[GGA-PBE] ScIn2GaN4 (P3m1), at 5 GPa: lattice parameter along the a axis = 3.436 angstrom, length of lattice vector c = 11.07 angstrom, density = 5.871 g/cm³, mean NN distance = 2.053 angstrom, shortest Ga–X distance (X in the first shell) = 1.935 angstrom, longest Ga–X distance (X = first-shell neighbor) = 2.058 angstrom
[MACE-MPA-0 (machine-learned potential)] Hf4Ta (P-3m1), at 0.5 GPa: average volume per atom = 21.5 Å^3/atom
[PET-OMAD-S (machine-learned potential)] Sc2InN3 (I4/mmm): incompressibility = 191 GPa
[PBE0] Mg4PbSiO8 (F-43m): theoretical direct gap Eg,dir = 4.138 eV
[PW91] L12 Pd3Sn (Pm-3m): theoretical E_gap = 0.00 eV
[GGA-PBEsol] Au3PdCu4Sn4 (Amm2): density = 11.38 g/cm³, mean NN distance = 2.653 angstrom, lattice parameter along the a axis = 5.681 angstrom, b-axis lattice constant = 5.675 angstrom, length of lattice vector c = 12.91 angstrom, ⟨dNN⟩ (Pd site, 10-fold coordination) = 2.788 angstrom
[GGA-PBE] HfMoN2 (P-6m2): θD from the mean sound velocity = 487.4 K
[GGA-PBE] trigonal barium disilicide (P-3m1), -3% biaxial strain in the (0001) plane: lattice parameter along the a axis = 3.948 angstrom, length of lattice vector c = 5.463 angstrom, density = 4.358 g/cm³, mean NN distance = 2.690 angstrom, shortest Si–X distance (X in the first shell) = 2.391 angstrom, longest Si–X distance (X = first-shell neighbor) = 2.391 angstrom; vs experiment: BaSi2 (high-pressure form, EuGe2 type, P-3m1): density 4.26 g/cm³; unstrained BaSi2 (P-3m1): a = 4.065, c = 5.347 Å (polycrystal, powder XRD)
[GGA-PBEsol] Sr3ZrSn2O9 (Cmmm), -1% biaxial strain in the (010) plane: strain energy = 2.884 meV/atom, mean in-plane stress (negative in compression) = -3.192 GPa
[DFT-LDA] magnesium metasilicate (C2/m), -1.5% biaxial strain in the (100) plane: minimum optical phonon frequency ω_min at the Γ point (imaginary modes negative) = 149.6 cm⁻¹
[r²SCAN] Ca2ZnH6 (I4/mmm): electron effective mass m* = 0.47 mₑ
[GGA-PBEsol] NbGa2 (I4/mmm), at 9 GPa: lattice parameter along the a axis = 3.094 angstrom, length of lattice vector c = 9.476 angstrom, density = 8.508 g/cm³, mean NN distance = 2.651 angstrom, ⟨dNN⟩ (Ga site, 14-fold coordination) = 2.870 angstrom